Calculated properties

SbAsP$_6$ (No. 146) / r2SCAN+D4 / mean atomic volume 21.5 Å^3/atom
BaAl$_2$Se$_4$ (No. 97) / PET-OMat-S+D3(BJ) (machine-learned potential) / mean atomic volume 28.3 Å^3/atom
Li$_3$RhO$_4$ (No. 65) / vdW-DF2 (remark: not the ground state) / mean atomic volume 9.7 Å^3/atom
ZrTi2AgN (P4/mmm), uniaxially strained by +1% along [110] / HSE06 hybrid DFT / mean atomic volume 15.3 Å^3/atom
ScNiF$_6$ (No. 148), 6 GPa / r2SCAN meta-GGA / mean atomic volume 11.2 Å^3/atom
Hf$_2$N$_2$Te (No. 194) / r2SCAN meta-GGA / mean atomic volume 16.3 Å^3/atom
InAl5PAs5 (Pmm2), at 2 GPa / GFN1-xTB (tight binding) / mean atomic volume 21.6 Å^3/atom
Sc$_3$AlO (No. 65) / TM / mean atomic volume 16.9 Å^3/atom
Ni$_3$RhAl$_6$ (No. 38) / MACE-MPA-0 (machine-learned potential) / mean atomic volume 13.0 Å^3/atom
Na2InGaH4 (Amm2) / DFT-LDA / mean atomic volume 14.8 Å^3/atom
LaZn2Ge2 (P-3m1) / optB88-vdW / mean atomic volume 22.5 Å^3/atom
Sr$_2$Pd (No. 139) / HSE06 hybrid DFT / mean atomic volume 35.7 Å^3/atom
CsIS$_2$O (No. 8) / r2SCAN+D3(BJ)-ATM / mean atomic volume 29.2 Å^3/atom
Sr2Ag2PAs (P-6m2), at 4 GPa / TM / mean atomic volume 22.0 Å^3/atom
RbNa$_2$YCl$_6$ (No. 146) / r2SCAN meta-GGA / mean atomic volume 28.9 Å^3/atom
B2CSe (I-42d) / r2SCAN meta-GGA / mean atomic volume 9.9 Å^3/atom
Pt$_2$AgAu$_5$ (No. 139) / r2SCAN meta-GGA / mean atomic volume 16.9 Å^3/atom
ZrTiTe$_4$ (No. 10) / rVV10 / mean atomic volume 29.7 Å^3/atom
K2NaRhF6 (Fm-3m) / r2SCAN+rVV10 / mean atomic volume 14.1 Å^3/atom; vs expt.: volume = 14.62 Å³/atom (diffraction)
La4Ag3Zn (P4/mmm), at 4 GPa / rev-vdW-DF2 / mean atomic volume 25.2 Å^3/atom
Sr6SnPbNF (F-43m) / HSE06 hybrid DFT / mean atomic volume 28.7 Å^3/atom
FePTe (No. 14) / HSE06 hybrid DFT / mean atomic volume 16.3 Å^3/atom
Zn$_2$Cd$_2$Se$_3$Te (No. 6) / SG4 / mean atomic volume 26.6 Å^3/atom
MgAu$_2$SnTe$_4$ (No. 82) / DFT (PBEsol) (remark: doubtful: two programs disagree under PBEsol) / mean atomic volume 32.2 Å^3/atom